## Sr4RhGa in C2/c
r2SCAN meta-GGA results
magnetization: 0.004 T
spin polarization P at the Fermi energy: 28 %

## La3In in P6_3/mmc
r2SCAN meta-GGA results
magnetization: 0.062 T
spin polarization P at the Fermi energy: 13 %

## Li2PaWO6 in P-1
r2SCAN meta-GGA results
magnetization: 0.099 T
spin polarization P at the Fermi energy: 100 %

## GdF3 in Pnma
r2SCAN meta-GGA results
magnetization: 1.62 T
measured: saturation moment per atom = 1.75 μB (powder, 2 K, VSM magnetometry)

## Tl2Ca2PuO6 in C2/m
r2SCAN meta-GGA results
magnetization: 0.12 T

## Cs2NaZrCl6 in Fm-3m
r2SCAN+rVV10 results
magnetization: 0.040 T

## NaW2O2Cl6 in Imm2
r2SCAN+U+rVV10 results
magnetization: 0.004 T
spin polarization P at the Fermi energy: 44 %

## Hg3FeO2F6 in R-3m
r2SCAN+U+rVV10 results
magnetization: 0.41 T
spin polarization P at the Fermi energy: 2 %

## VTeSe4 in C2/m
r2SCAN+rVV10 results
magnetization: 0.087 T
spin polarization P at the Fermi energy: 37 %

## TiMnCoRh in F-43m
r2SCAN meta-GGA results
magnetization: 1.07 T
spin polarization P at the Fermi energy: 77 %

## Sc6IrSn2 in P-62m
r2SCAN meta-GGA results
magnetization: 0.13 T
spin polarization P at the Fermi energy: 49 %

## MgZr3Co8 in R3m
r2SCAN meta-GGA results
magnetization: 0.63 T
spin polarization P at the Fermi energy: -45 %

## Cu3FeCr8Se16 in P-4m2
r2SCAN meta-GGA results
magnetization: 0.37 T
spin polarization P at the Fermi energy: 40 %

## CoIrCl6 in P1
r2SCAN+U+rVV10 results
magnetization: 0.13 T
spin polarization P at the Fermi energy: 99 %

## Y5Sc4Ga4 in I4/m
r2SCAN meta-GGA results
magnetization: 0.007 T
spin polarization P at the Fermi energy: -38 %

## CaNi5Sn in Pnma
r2SCAN meta-GGA results
magnetization: 0.17 T
spin polarization P at the Fermi energy: -35 %

## Ni3Mn2V(PO4)6 in R3
r2SCAN+U results
magnetization: 0.35 T
spin polarization P at the Fermi energy: 100 %

## Ca2Ni2O5 in Pbam
r2SCAN+U results
magnetization: 0.23 T
spin polarization P at the Fermi energy: 96 %

## Li2MnSbSe4 in P2/m
r2SCAN meta-GGA results
magnetization: 0.29 T
spin polarization P at the Fermi energy: 52 %

## KSrCrF6 in P-31c
r2SCAN+U results
magnetization: 0.23 T

## Y2CuB2 in Cmmm
r2SCAN meta-GGA results
magnetization: 0.074 T
spin polarization P at the Fermi energy: 9 %

## EuScO3 in Pnma
r2SCAN meta-GGA results
magnetization: 1.11 T

## Fe5Ge2 in P63cm
r2SCAN meta-GGA results
magnetization: 1.68 T
spin polarization P at the Fermi energy: -59 %

## K3Li2RhF9 in P-3m1
r2SCAN meta-GGA results
magnetization: 0.058 T